DFT results

At the DFT-PBEsol level, a (10-10)-oriented rhombohedral SrMgPd2 surface [R-3m, no. 166] (7.8 Å thin film) (remark: doubtful) shows a DOS near EF (about ±0.2 eV) of 0.543 states/eV per atom.

According to DFT-PBEsol, a (11-20)-oriented trigonal CoPt2Ni3 surface [P3m1, no. 156] (5.3 Å thin film) has an avg. NN distance rNN of 2.415 Å, a slab thickness d between the centres of the outermost atoms of 4.033 Å and a shortest interatomic distance of 2.319 Å.

According to HISS, a (100)-oriented tetragonal MgCd4Se5 surface [I-4, no. 82] (14.4 Å thin film) (remark: doubtful: it includes the strain energy of another functional's geometry) has a γ_surf of 0.71 J m-2.

At the DFT-PBEsol level, hexagonal Sc6AgTe2 [P-62m, no. 189] shows a V/N of 21.8 A^3/atom. Experiment gives Sc6AgTe2 (Pnma) a volume of 23.34 Å³/atom (diffraction).

According to hybrid DFT (HSE06), orthorhombic Rb2LiAs [Cmcm, no. 63] has a computed band-gap energy of 1.31 eV.

At the DFT (r2SCAN) level, a neutral V_{Tl} center in rhombohedral TlTaF6 [R-3, no. 148] (32-atom supercell, referenced to the pure elements) (remark: doubtful: it includes the strain energy of another functional's geometry) shows a formation energy of 4.75 eV.

According to SevenNet-0+D3(BJ) (machine-learned potential), a 2D sheet of monoclinic Sb6Se2Te7 [Cm, no. 8] (1-layer) has a cleaving energy of 0.42 J m-2.

According to DFT-PBEsol, a Fe_{Pt} center in monoclinic Rb2PtTe2 [C2/m, no. 12] (substituted fraction x = 1/7) has a total magnetic moment per cell of 2 Bohr magnetons and a maximum atom-resolved spin moment of 2.025 Bohr magnetons.